According to HSE06 hybrid DFT, monoclinic Rb₂WF₄Cl₂ (010) (C2/m) (film thickness 9.2 Å) (remark: doubtful: this k-mesh is coarse for a metal) has an ionization potential of 3.48 eV. According to HISS, a Zn-for-Cu substitution (Zn_Cu) in copper(II) molybdate-III (site fraction 1/4) (remark: not the ground state) has a calculated widest gap near the Fermi level of 3.604 eV, a calculated gap between filled and empty levels of 3.604 eV, a net spin moment of the cell of 3 μB and a largest spin moment on one atom of 0.808 μB. According to DFT (PBEsol), rhombohedral intermetallic SrIr₂CuGa₄ (112̄0) (R3̄m) (film thickness 6.3 Å) has a work function of 4.14 eV. According to HSE06+D3(BJ), a 2D sheet of trigonal La₂GeI₂ (P3̄m1) (layer count 3) has a calculated smallest direct gap of 0.767 eV. At the r2SCAN+D3(BJ) level, a S-for-As substitution (S_As) (site 2 of 2) in tetragonal ordered InAs₀.₇₅Sb₀.₂₅ (P4̄m2) (site fraction 1/12) (remark: doubtful) shows a substitution energy of -0.40 eV. At the DFT (PBEsol) level, a Ni-for-vanadium substitution (Ni_V) in α-vanadia (Pmmn) (site fraction 1/8) (remark: doubtful: the cell isn't fully relaxed) shows a calculated widest gap near the Fermi level of 0.491 eV and a calculated gap between filled and empty levels of 0.068 eV. In the lab, undoped V2O5 (orthorhombic layered (Pmmn)) shows an optical gap of 2.38 eV (optical reflectance). At the HSE06 hybrid DFT level, Sc4GeO8 (C2/m) shows a calculated widest gap near the Fermi level of 5.204 eV and a calculated gap between filled and empty levels of 5.204 eV. At the r2SCAN meta-GGA level, a 2D sheet of Zr₄SnSe₁₀ (zirconium tin selenide) shows a calculated widest gap near the Fermi level of 0.709 eV and a calculated gap between filled and empty levels of 0.709 eV.